Simulation summary

BaNiF4 (barium nickel fluoride) in Cmc21 was studied in HSE06+D3, where its calculated smallest valence-to-conduction band separation at the same k-point equals 6.22 eV. Within r2SCAN, c-zirconium(IV) nitride is found to have a lattice parameter along the a axis of 6.777 angstrom. Experimentally, Zr3N4 (I-43d) has a = 6.74 Å (powder). cubic cadmium selenide in F-43m was studied in r2SCAN+D4, where its calculated smallest valence-to-conduction band separation at the same k-point equals 1.06 eV. In experiments on it, the band gap is 1.7 eV (sphalerite, 300 K, direct). Within PET-MAD (a learned potential that was trained on r2SCAN), at its own relaxed structure and not DFT's, C15 ZrMo2 in Fd-3m is found to have a cell volume per atom of 18.4 A^3/atom. In experiments on ZrMo2 (Fd-3m), the volume is 17.92 Å³/atom (diffraction).